Calculated properties

[PBE] TiO2 in Pnma: formation energy from the elements = -3.02 eV/atom; vs observed: TiO2 (phase not stated): formation enthalpy -944.7 kJ/mol (298 K)
[PBE] Nb1 S2 Se4 Ti2 in P3m1 (remark: doubtful: it includes the strain energy of another functional's geometry): formation energy from the elements = -1.10 eV/atom
[PBE+D3(BJ)] 1T-tantalum ditelluride in P-3m1: formation energy from the elements = -0.31 eV/atom
[SevenNet-l3i5+D3(BJ) (machine-learned potential)] lithium metaarsenate (LiAsO3) in R3m (remark: doubtful: it relaxed to a cell whose proportions differ from the given one's by over 8%): formation energy from the elements = -1.29 eV/atom
[PBE+U] F5 Fe1 Na2 in C2/c: formation energy from the elements = -2.88 eV/atom
[r²SCAN+D3(BJ)] A-type yttria: formation energy from the elements = -3.88 eV/atom; vs observed: Y2O3 (Ia-3): formation enthalpy -3.953 eV/atom (298 K)
[PBEsol] kappa-carbide Co3AlC: formation energy from the elements = -0.27 eV/atom
[PBE] Co1 Pt2 Si4 Zr1 in Pm: formation energy from the elements = -0.55 eV/atom
[PBE+D3(BJ)] antimony telluroiodide (SbTeI) in P21/c: formation energy from the elements = -0.33 eV/atom; vs observed: SbTeI (C2/m): formation enthalpy -55.9 kJ/mol (at 298 K, by electromotive force measurements)
[PBEsol] Mo1 Ni6 Si6 in P6/mmm (remark: doubtful: it includes the strain energy of another functional's geometry): formation energy from the elements = -0.56 eV/atom
[MACE-MPA-0 (machine-learned potential)] C1 Mo1 N1 Zr1 in P3m1: formation energy from the elements = -0.51 eV/atom
[LDA] Ir3PdGeSi3 in Pm: formation energy from the elements = -0.65 eV/atom
[AM05] Cu1 F12 Fe1 Pt2 in P-1 (remark: doubtful: it includes the strain energy of another functional's geometry): formation energy from the elements = -1.61 eV/atom
[PBE+U] orthorhombic Ca3Mn2O7 in Cmc21: formation energy from the elements = -2.66 eV/atom
[MACE-MPA-0 (machine-learned potential)] Hf1 Lu4 O4 Se4 in C2/m: formation energy from the elements = -2.78 eV/atom
[PBE+D3(BJ)] AlB7As8 in Pmm2: formation energy from the elements = 0.49 eV/atom
[r2SCAN] O6 Pb1 Sr1 Zr2 in I-42m: formation energy from the elements = -3.14 eV/atom
[PBE] Al2 Ga1 N1 Sb2 in P3m1: formation energy from the elements = 0.09 eV/atom
[LDA] Ba3 O9 Pb2 Zr1 in P4/mmm (remark: doubtful: it includes the strain energy of another functional's geometry): formation energy from the elements = -2.55 eV/atom
[r2SCAN] Ta1 Ti1 in Pmm2 (remark: doubtful: it includes the strain energy of another functional's geometry): formation energy from the elements = 0.11 eV/atom
[PBE] Be3 In1 P1 Sb2 in P-6m2: formation energy from the elements = 0.08 eV/atom
[PBE+D4] strontium nitride hydride (Sr2NH) in R-3m: formation energy from the elements = -0.71 eV/atom
[MACE-MPA-0 (machine-learned potential)] In1 O3 Sc1 in R3c: formation energy from the elements = -2.68 eV/atom
[r2SCAN] Al1 Ga1 Sb2 in Pmc21: formation energy from the elements = -0.23 eV/atom